First-principles data

Formula; Space group; System; Method; Remark; Calculated VBM–CBM gap [eV]; observed
WSiC2; R3m; (11-20) surface, 6.2 Å film; WC; doubtful: the gap is so narrow that the bands may be crossed or inverted; 0.09; -
PtRu3; Pm-3m, no. 221; -; PBE; -; 0.00; -
ferroelectric LN; -; -; HSE06@PBE; -; 5.46; optical gap 3.81 eV (powder, direct allowed Tauc fit, UV-Visible Tauc plot)
GeO8Si2Sn; P2, no. 3; -; MS2; -; 3.27; -
ordered Mg0.2Cd0.8Se; Cm, no. 8; -; PBE; -; 0.73; -
ordered W0.5Mo0.5Se2; C2/m, no. 12; -; r2SCAN+D3(BJ); -; 0.92; W0.5Mo0.5Se2 (monolayer, P63/mmc): optical gap 1.63 eV (monolayer, 12 K, photoluminescence)
GaInO3; R-3, no. 148; -; HSE06@PBE; -; 3.37; GaInO3 (β-Ga2O3 type, C2/m): band gap 3.3 eV (approximate)
Hf3Sb(0001) slab; P6_3/mmc, no. 194; film 5.1 angstroms in thickness; PBEsol; -; 0.00; -